Calculated properties

Within r2SCAN+rVV10, Sc3ZrC3 in R3c is found to have a crystal density of 4.66 g/cm³, a decomposition energy (negative if stable) of 141 meV per atom, a cohesive energy E_c of 6.58 eV/atom and a density of states at the Fermi energy of 0.59 per eV per atom. Within DFT (r2SCAN), Ba2ZrSnO6 in Fm-3m is found to have a theoretical electronic band gap of 4.79 eV. Experimentally, BaZr0.5Sn0.5O3 (alloy, Pm-3m) has a band gap of 4.2 eV (UV-vis diffuse reflectance at room temperature). Within r2SCAN+rVV10, monoclinic NaAsS2 in P2_1/c is found to have a theoretical electronic band gap of 1.39 eV. In the lab, it shows a band gap of 2.23 eV. orthorhombic TaPd2 in Immm was studied in DFT-PBEsol, where its ρ(300 K) for 8 nm × 8 nm wire equals 18.9 μΩ-cm. hexagonal SrBeGe in P6_3/mmc (element: Ge) was studied in PBEsol, harmonic, where its lowest Γ-point optical phonon frequency (PBEsol, negative if imaginary) equals 96 cm⁻¹, its PBEsol maximum zone-center phonon frequency without the nonanalytic term equals 397 cm⁻¹, its min ω_ph(q) over cell-doubling q (PBEsol, < 0 if imaginary) equals 55 cm⁻¹, its most negative imaginary-mode wavenumber calculated with the PBEsol functional (0 if none) equals 0 cm⁻¹, its highest phonon frequency calculated with PBEsol equals 480 cm⁻¹ and its mean vibrational frequency calculated with the PBEsol functional equals 217 cm⁻¹. trigonal BaAlPbH in P3m1 was studied in r2SCAN+rVV10, where its magnetic moment per atom equals 0.00 μB/atom. Within r2SCAN+rVV10, tetragonal Th2N2Te in I4/mmm (remark: without LO-TO splitting) is found to have a maximum zone-center phonon frequency (no LO-TO splitting) of 544 cm⁻¹. Within r2SCAN+rVV10, orthorhombic Sr2HgAs2 in Cmc2_1 is found to have a magnetic moment per atom of 0.00 μB/atom. Within anisotropic Eliashberg theory in PBEsol, cubic YRu in Pm-3m is found to have an anisotropic Eliashberg T_c of 0.0 K. CuMg2I2Br3 in P21/m was studied in DFT (r2SCAN), where its ΔE_f equals -1.23 eV/atom. tetragonal LaAgBi2 in P4/nmm was studied in DFT (r2SCAN), where its cell volume per atom equals 28.6 A^3/atom. Within r2SCAN+rVV10, tetragonal PtTl2Se in I4/mcm is found to have a cell volume per atom of 25.3 A^3/atom. tetragonal LaBiOSe2 in P4/nmm was studied in rev-vdW-DF2, where its theoretical electronic band gap equals 0.61 eV. Within DFT (r2SCAN), orthorhombic Sn3GeTeS3 in Pmn2_1 is found to have a magnetic moment per atom of 0.00 μB/atom. rhombohedral Zn2GaSbO6 in R3 was studied in hybrid DFT (HSE06), where its theoretical minimum vertical gap between the valence and conduction bands equals 3.49 eV, its crystal density equals 6.66 g/cm³ and its decomposition energy (negative if stable) equals 48 meV per atom. calcite-type GaBO3 in R-3c was studied in DFT (r2SCAN), where its crystal density equals 4.98 g/cm³, its decomposition energy (negative if stable) equals -28 meV per atom and its cohesive energy E_c equals 5.85 eV/atom. Tl4ZrS4 in P-1 was studied in r2SCAN+rVV10, where its cell volume per atom equals 26.3 A^3/atom. Experimentally, Tl4ZrS4 (P-1) has a volume of 26.31 Å³/atom (296 K, diffraction). Li2As in P-62c was studied in DFT (r2SCAN), where its crystal density equals 3.15 g/cm³, its decomposition energy (negative if stable) equals -1 meV per atom, its cohesive energy E_c equals 2.75 eV/atom and its density of states at the Fermi energy equals 0.17 per eV per atom. Mg2InGa in P4/mmm was studied in r2SCAN, from the optical spectrum, where its free-carrier plasma energy equals 9.51 eV. Within rev-vdW-DF2, tetragonal SnI2·2H2O in I-4m2 is found to have a magnetic moment per atom of 0.00 μB/atom. Within r2SCAN+rVV10, AgBrF4 in I4/mcm is found to have a pressure coefficient of the mean refractive index of 20.30 10⁻³ per GPa, a maximum stress-optic coefficient of 62.7 per TPa, a maximum M_2 (longitudinal acoustic mode) of 40.95 10⁻¹⁵ s³/kg and a largest Brillouin scattering figure of merit n⁷p²/ρv of 1003.1 10⁻⁹ m² s/kg. Within a model fitted to full electron-phonon transport (PBEsol, on bands fitted to HSE06's, with spin-orbit coupling), 4H-PbI2 (carriers: holes) is found to have a highest direction-averaged hole power factor (PF), modeled by a fit to full matrix elements of 2.5 μW/(cm K²). monoclinic Ca4BiO(BO3)3 in Cm was studied in hybrid DFT (HSE06), where its theoretical electronic band gap equals 4.21 eV. Within DFT (r2SCAN), tetragonal LiGaO2 in I-42d is found to have an electron density-of-states effective mass of 0.41 m_e, a lightest principal electron mass of 0.40 m_e, a maximum directional electron effective mass of 0.44 m_e, a splitting between the lowest and next conduction bands at the conduction band minimum of 3.09 eV, a density of states effective mass of holes m_dh of 6.72 m_e and a minimum eigenvalue of the hole effective-mass tensor of 2.06 m_e. tetragonal MgPt2Al in P4/mmm was studied in r2SCAN, for the best-conducting or the mean polarisation (remark: above a zero of ε1 at 5.05 eV that is too damped to count), where its energy of the lowest-lying plasmon mode for the most conducting or the mean polarization equals 19.26 eV. InGaS2 in R3m was studied in r2SCAN+rVV10 with independent particles and r2SCAN+rVV10's gap, where absorption reaches 1 per μm, where its photon energy at which the absorption coefficient reaches 1 μm⁻¹ equals 1.68 eV. Within hybrid DFT (HSE06), orthorhombic PbSnS2 in Pmc2_1 is found to have a theoretical electronic band gap of 0.16 eV. Experiment gives PbSnS2 (Pnma) an optical gap of 1.05 eV. rhombohedral NaScZr2N4 in R-3m was studied in DD-r2SCANH with spin-orbit coupling, where its DD-r²SCANH direct–fundamental gap difference E_g,dir − E_g equals 0.79 eV. trigonal CdNb2O6 in P-3 was studied in hybrid DFT (HSE06), where its theoretical minimum vertical gap between the valence and conduction bands equals 4.91 eV, its crystal density equals 5.68 g/cm³ and its decomposition energy (negative if stable) equals 32 meV per atom. Experimentally, CdNb2O6 (Pbcn) has a density of 5.93 g/cm³ (single crystal, 290 K). Within the Bethe-Salpeter equation (on r2SCAN's bands), cubic RbKCeTeO6 in F-43m is found to have a S_1 exciton binding energy (BSE) of 0.965 eV, a first bright exciton energy above S_1 of 301 meV, a first bright exciton's total oscillator strength of 1.05 per nm³ and a ΔE_ST of 1.2 meV. Within r2SCAN+rVV10, ZnV2O6 in R3 is found to have a crystal density of 4.56 g/cm³ and a cohesive energy E_c of 5.47 eV/atom. In the lab, ZnV2O6 (C2) shows a density of 4350 kg/m³. cubic Nb6PtCd in Pm-3 was studied in linear response in PBEsol, where its electron-phonon coupling constant λ equals 1.52.